Calculations on the (10-10) surface of HfNb2C3 (space group P-3m1) (5.5 Å film) with DFT-r2SCAN yield a theoretical Eg of 0.0 eV.
Calculations on Ba2SnIn (space group Cm, No. 8) with DFT-r2SCAN yield a DOS near EF (about ±0.4 eV) of 0.581 states/eV per atom.
Calculations on K3NiO2 (space group P42/mnm, No. 136) with r²SCAN+rVV10 yield a magnetization M of 0.2 μ_B/atom.
With DFT-HSE06, we obtain for Sr2MgAg (110) (space group P4/mmm, No. 123) (5.5 Å film) a theoretical Eg of 0.0 eV.
With DFT-HSE06, we obtain for neutral Ta on the W site (Ta_W) (site 1 of 2) in TaNb3W2C3 (space group P3m1, No. 156) (36-atom cell, from the pure elements) (remark: doubtful: it includes the strain energy of another functional's geometry) a formation energy of -1.1 eV.
Calculations on a neutral In vacancy defect (Vac_In) (site 2 of 2) in KYIn2Cl6 (space group R3, No. 146) (30-atom cell, from the pure elements) with DFT-HSE06 (remark: doubtful: it includes the strain energy of another functional's geometry) yield a formation energy of 1.2 eV.
Calculations on Ba2ScSnO6 (space group P4/mmm) with DFT-PBEsol yield an average volume per atom of 14 A^3/atom.
Calculations on a sheet of HgPH3 (space group P21/m) (1 layer) with DFT-HSE06 yield a theoretical smallest valence-to-conduction band gap at the same k-point of 3.363 eV.
With mBEEF, we obtain for Rb2WClI2Br3 (space group Fmm2) a DOS near EF (about ±0.4 eV) of 0.846 states/eV per atom.
Calculations on BiAs3Se3O4 (space group Amm2, No. 38) with SevenNet-l3i5 (machine-learned potential) yield a formation energy from the elements of -0.5 eV atom⁻¹.
With DFT-PBEsol, we obtain for In2Al3GaN2As4 (space group P1) an average volume per atom of 20 A^3/atom.
Calculations on HfZrAg (110) (space group P4/mmm, No. 123) (9.0 Å film) with DFT (LDA) yield a DOS near EF (about ±0.2 eV) of 1.274 states/eV per atom.
With PET-MAD-S 1.6 (machine-learned potential), we obtain for HfZr2TiN4 (space group C2/m, No. 12) (remark: without LO-TO splitting) a highest Γ-point phonon frequency of 550 cm-1.
Calculations on NaRuPb2O6 (001) (space group P21/c, No. 14) (8.1 Å film) with DFT-HSE06 (remark: doubtful: the cells may differ in a second way, such as a distortion that only some of them made, so their differences needn't come from the stated change) yield a work function φ of 4.8 eV.
With rSCAN, we obtain for Pt5AlSn (space group P4/mmm, No. 123) a DOS near EF (about ±0.4 eV) of 0.471 states/eV per atom.
With HISS+SOC, we obtain for CaLa2HfO6 (010) (space group P21/c, No. 14) (11.9 Å film) a theoretical smallest valence-to-conduction band gap at the same k-point of 5.264 eV.
Calculations on InGaBSb3 (100) (space group Imm2, No. 44) (8.3 Å film) with DFT-r2SCAN yield a theoretical Eg of 0.0 eV.
Calculations on Ge substituting for Si (next to 2 Fe and 7 Zr) in Zr3Fe2Si3 (space group Cmcm) (1 in 18) with DFT-r2SCAN yield an a-axis lattice constant of 3.850 Å, a lattice parameter b of 10.00 Å, a unit-cell parameter c of 12.96 Å, an average nearest-neighbor distance at the 9-coordinate dopant site of 2.751 Å and a relative change in volume per atom of 0.225 %.
Calculations on TiRh5Ga4 (space group P4/mmm, No. 123) with DFT-r2SCAN yield a DOS near EF (about ±0.2 eV) of 0.385 states/eV per atom.
Calculations on LiFeCl4 (space group I-4) with DFT-r2SCAN yield an average volume per atom of 26 A^3/atom.
With PET-OMat-S (machine-learned potential), we obtain for ScAlN2 (space group P-4m2, No. 115) a Debye temperature ΘD from the average sound velocity of 624.4 K.
Calculations on a 2D sheet of NiO2 (space group P63mc, No. 186) (2 layers) with rVV10 yield a theoretical smallest valence-to-conduction band gap at the same k-point of 1.250 eV.
With DFT (LDA), we obtain for BaBi2O6 (11-20) (space group P-31m, No. 162) (8.4 Å film) an ionization potential (IP) of 7.1 eV.
Calculations on Co2CuAl3 (101) (space group P4/mmm, No. 123) (13.4 Å film) with DFT-PBEsol yield a DOS near EF (about ±0.2 eV) of 0.559 states/eV per atom.
Calculations on Sr3MgIn2 (110) (space group P4/mmm, No. 123) (8.6 Å film) with DFT-PBEsol yield a DOS near EF (about ±0.2 eV) of 1.034 states/eV per atom.
Calculations on Cd incorporated on the In sublattice (Cd_In) (site 1 of 2) in Y9In3O2 (space group P-3m1, No. 164) (1 in 6) with DFT-PBEsol yield an energy of substitution of 0.6 eV.
With DFT-PBEsol, we obtain for a neutral Sn-on-S antisite (next to 3 Sn) in a sheet of HfSn2S3Se3 (27-atom cell) (remark: doubtful) an ionization potential (IP) of 5.5 eV.
With HSEsol, we obtain for a slab cut parallel to the (110) plane of Ba5Mg4Ga (about 9 Å thick ({110} on the underlying cubic axes), with Sn for the outermost Ga) a theoretical Eg of 0.0 eV.
Calculations on Te incorporated on the Se sublattice (Te_Se) (6-fold site) in ScAgSe2 (space group R3m, No. 160) (1 in 14) with DFT-PBEsol yield an energy of substitution of 0.6 eV.
With optB88-vdW, we obtain for Ti6Al2N (space group P-3m1, No. 164) a DOS near EF (about ±0.4 eV) of 1.021 states/eV per atom.
With SOGGA, we obtain for BaLaAu4 (11-20) (space group P6/mmm, No. 191) (7.1 Å film) (remark: doubtful: it includes the strain energy of another functional's geometry) a surface energy γ of 0.9 J/m².
With DFT-HSE06, we obtain for MgZnO2 (space group P-6m2) a theoretical Eg of 3.0 eV. Measurements on MgZnO2 (alloy, P63mc) find a band gap of 4.5 eV (film).